First-principles data

Crystal & Symmetry & Case & Theory & Remark & Result & measured \\
\hline
InAl2AsPSb & C2 & - & PBEsol & doubtful & directional harmonic mean hole mass ⟨1/m$_h$*⟩⁻¹ 0.161 m₀ & - \\
Ge & P4$_3$2$_1$2 & - & r2SCAN & - & VRH shear modulus G 55.32 GPa; VRH-averaged elastic modulus E 130.8 GPa; E − E(diamond structure) 171.5 meV/atom; Poisson's ratio from the Hill-averaged bulk and shear moduli 0.182; Vickers hardness (empirical model) 8.353 GPa & Ge (Fd-3m): shear modulus = 54.8 GPa, Young's modulus = 138 GPa, Poisson's ratio = 0.28, microindentation hardness = 7.644 GPa \\
Ba$_2$VO$_4$ & I4/mmm & +1% (100) biaxial strain & HSE06 & - & calculated band gap 2.2 eV & - \\
NaIn2I3 & Immm & -3% biaxial strain in the (010) plane & r2SCAN & without LO-TO splitting & maximum zone-center phonon frequency (no LO-TO splitting) 155 cm^-1 & - \\
ZrTiPd & P4/mmm & - & r2SCAN & - & phonon contribution to the basal-plane electrical resistivity at 300 K 30.62 μΩ-cm; phonon-limited electrical resistivity ρ$_c$ at 300 K 47.59 μΩ-cm; EPC constant λ 0.533; conduction-electron mean free path at 300 K 4.938 nm & - \\
GeO$_2$ & Pna2$_1$ & ε_[100] = -0.5%, uniaxial & r2SCAN+rVV10 & - & volume 15 Å3/atom & unstrained GeO2 (P42/mnm): volume = 9.23 Å³/atom (diffraction) \\
Cd$_3$Hg$_2$SeTe$_4$ & R3m & -0.8% (10$\bar{1}$0) biaxial strain & PBEsol & - & lowest optical phonon frequency at Γ (imaginary shown as negative) 16.18 cm^-1 & - \\
HfPt3S8 & P-3m1 & -1.5% biaxial strain in the (0001) plane & r2SCAN+D3(BJ) & - & E$_{strained}$ − E$_{unstrained}$ 5.959 meV/atom; half-trace of the in-plane stress tensor (compression negative) -3.283 GPa & - \\
ZnCd$_2$C$_3$N$_6$ & C2/m & +2% (010) biaxial strain & r2SCAN+D3(BJ)-ATM & - & E$_{strained}$ − E$_{unstrained}$ 6.969 meV/atom; half-trace of the in-plane stress tensor (compression negative) 4.526 GPa & - \\
K2RbPS4 & I-42m & - & r2SCAN+SOC & - & directional harmonic mean hole mass ⟨1/m$_h$*⟩⁻¹ 2.002 m₀ & - \\
Mg$_2$Si & Fm$\bar{3}$m & - & PBEsol+D3(BJ) & - & lowest optical phonon frequency at Γ (imaginary shown as negative) 289.7 cm^-1 & - \\
Mg$_6$GaSn & Amm2 & - & HSE06 & - & calculated band gap 0.0 eV & - \\